| Compound | Symmetry | System | Theory | Volume [Å³/atom] | experimental value |
|---|---|---|---|---|---|
| NaSi2N3 | Cmc21, No. 36 | - | HSE06 | 10.5 | volume 10.59 Å³/atom (293 K, diffraction) |
| HgSrSiTe4 | I222, No. 23 | - | r2SCAN | 34.4 | - |
| BeClF | P212121, No. 19 | - | r2SCAN | 16.5 | - |
| ScLaF6 | C2, No. 5 | - | r2SCAN | 12.9 | - |
| VO5As | Cc, No. 9 | spin-restricted | r2SCAN | 13.1 | VO5As (P21/c): volume 11.92 Å³/atom (298 K, diffraction) |
| RhBiS | P213, No. 198 | - | r2SCAN | 19.7 | - |
| CrCl2 | Pnnm, No. 58 | - | r2SCAN+U | 23.5 | volume 22.88 Å³/atom (diffraction) |
| CoAgRbF6 | P4/nmm, No. 129 | - | r2SCAN+U | 16.2 | - |
| Au2ThGe2 | C2/m, No. 12 | - | r2SCAN | 20.8 | - |
| SnNiSr | P21/c, No. 14 | - | r2SCAN | 24.9 | - |
| BaB2O3F2 | P321, No. 150 | - | HSE06 | 10.9 | - |
| AlPtDy | P-62m, No. 189 | - | PBE | 19.9 | - |
| Fe2LiNaCl6 | Pmn21, No. 31 | - | r2SCAN | 21.3 | - |
| PbPdEu | Pnma, No. 62 | - | PBE | 25.3 | - |
| Gd2CsF7 | Cmmm, No. 65 | - | r2SCAN | 18.6 | - |
| K3NiF6 | C2/m | - | r2SCAN+U | 15.8 | - |
| La2TeO6 | Fm-3m | - | PBE | 13.6 | - |
| CrV2N3 | R-3m | - | PBE | 8.5 | - |
| CdAgCsH4 | F-43m, No. 216 | - | r2SCAN | 21.7 | - |
| WFeO4Cl | P4/nmm, No. 129 | - | r2SCAN+U+rVV10 | 16.4 | - |
| Co6Mn6BP5 | Pm, No. 6 | - | r2SCAN | 11.0 | - |
| CaB2S4 | I-4, No. 82 | - | r2SCAN | 17.9 | - |
| (CH3OF)(HCl) | P21, No. 4 | - | r2SCAN+D4 | 11.3 | - |
| AuKTe2 | P4/mbm, No. 127 | - | HSEsol | 33.0 | - |